Computed values

When Hf1 O24 Ra8 Ti7 (I4mm) is calculated with DFT-HSE06, the calculated band gap is 3.31 eV.
When anorpiment (As2S3) is calculated with r²SCAN+rVV10, the calculated band gap is 2.03 eV. Measurements on As2S3 (amorphous) find an optical gap of 2.4 eV (298 K, Tauc gap, approximate, optical absorption).
We ran DFT-HSE06 on Al1 Ni7 S16 (R-3) and found that its calculated band gap is 0.80 eV.
When Ba2 O10 W3 (C2/m) is calculated with r²SCAN+rVV10, the calculated band gap is 0.00 eV.
We ran HSE06+D3 on Be1 Cu2 Se4 Sn1 (I-4) and found that its calculated band gap is 1.43 eV.
We ran evGW0 on Hg2GeTe4 (I-4) and found that its calculated band gap is 0.90 eV. When it is measured, the band gap is 0.4 eV (polycrystal, Goldsmid-Sharp estimate from the measured Seebeck maximum).
When chalcopyrite MgSnAs2 (I-42d) is calculated with an optimally tuned hybrid with spin-orbit coupling, the calculated band gap is 1.28 eV.
When Al8 Bi1 In3 P12 (P1) is calculated with DD-RSH-CAM with spin-orbit coupling, the calculated band gap is 0.80 eV.
We ran DFT-HSE06 on S1 Se4 Zn5 (I-4) and found that its calculated band gap is 2.64 eV. In experiments on ZnS0.2Se0.8 (P63mc), the band gap is 2.84 eV (nanostructure, UV-vis absorption edge).
We ran HSEsol on LiNbO3-type ZnTiO3 and found that its calculated band gap is 4.61 eV. As measured, ZnTiO3 (R-3) has a band gap of 3.1 eV.
When Ga2TiO5 (Pnnm) is calculated with DFT-r2SCAN, the calculated band gap is 3.98 eV.
When Ag8 Co1 S8 Sn3 Te4 (Fmm2) is calculated with DFT-HSE06, the calculated band gap is 0.00 eV.
We ran DFT-HSE06 on Ba3Si4P6 (P21/m) and found that its calculated band gap is 1.08 eV.
When LiNbO3-type ZnGeO3 (R3c) is calculated with DFT-HSE06, the calculated band gap is 3.78 eV.
We ran DFT-r2SCAN on Al1 C2 Hf4 N1 (P63mc) and found that its calculated band gap is 0.00 eV.
When chalcopyrite CuGaTe2 (I-42d) is calculated with r²SCANh, the calculated band gap is 1.33 eV. In the lab, it shows a band gap of 1.23 eV (chalcopyrite).